Computed values

GGA-PBE predicts that CsMn4As3 in P4/mmm has a largest atomic moment of 3.43 μB, a magnetisation of 0.00 T, a size of the spin polarisation at Fermi level of 0.0 % and a lead of parallel spins over the best other order of -106 meV per magnetic atom. GGA-PBE predicts that NiO₆Ta₂ in Immm has a largest atomic moment of 1.50 μB, a magnetisation of 0.00 T and a lead of parallel spins over the best other order of -8 meV per magnetic atom. Experiment gives NiO6Ta2 (P42/mnm) an ordered moment of 1.6 μB (for Ni, 1.5 K, neutron powder diffraction). r²SCAN+U+rVV10 gives F₄LiMn in P2₁/c (remark: the magnetic order is undecided) a largest atomic moment of 3.28 μB, a magnetisation of 0.72 T and a lead of parallel spins over the best other order of 0.0 meV per magnetic atom. r²SCAN gives IrO₄Os in I4₁md (remark: the magnetic order is undecided) a largest atomic moment of 0.35 μB, a magnetisation of 0.00 T, a size of the spin polarisation at Fermi level of 0.0 % and a lead of parallel spins over the best other order of -3 meV per magnetic atom. r²SCAN predicts that AcNpO4 in P21/c (remark: the magnetic order is undecided) has a largest atomic moment of 1.73 μB, a magnetisation of 0.25 T and a lead of parallel spins over the best other order of 0.0 meV per magnetic atom. GGA-PBE predicts that AsGdTe in P6̄2m has a largest atomic moment of 6.94 μB, a magnetisation of 0.00 T, a size of the spin polarisation at Fermi level of 0.0 % and a lead of parallel spins over the best other order of -2 meV per magnetic atom. r²SCAN+U predicts that CrCs₂F₆Na in Fm3̄m (remark: the magnetic order is undecided) has a largest atomic moment of 2.43 μB, a magnetisation of 0.21 T and a lead of parallel spins over the best other order of 0.0 meV per magnetic atom. HSE predicts that CaFeO₃ in P2₁/c has a largest atomic moment of 3.84 μB and a magnetisation of 0.00 T. Experimentally, it has an ordered moment of 3.5 μB (for Fe, the larger of two sites' moments, by neutron diffraction). r²SCAN+U gives Ba₃FeO₄ in P6₃/m a largest atomic moment of 3.20 μB, a magnetisation of 0.30 T and a lead of parallel spins over the best other order of 1 meV per magnetic atom. r²SCAN predicts that F₆IrMn in R3̄ has a largest atomic moment of 3.85 μB, a magnetisation of 0.47 T, a size of the spin polarisation at Fermi level of 100 % and a lead of parallel spins over the best other order of 29 meV per magnetic atom. r²SCAN predicts that FeGeMn₈ in P2₁ has a largest atomic moment of 3.72 μB, a magnetisation of 0.73 T, a size of the spin polarisation at Fermi level of 15 % and a lead of parallel spins over the best other order of -173 meV per magnetic atom. r²SCAN+U+rVV10 gives CoCrH₂O₄ in Pmc2₁ a largest atomic moment of 2.41 μB, a magnetisation of 0.00 T and a lead of parallel spins over the best other order of -13 meV per magnetic atom.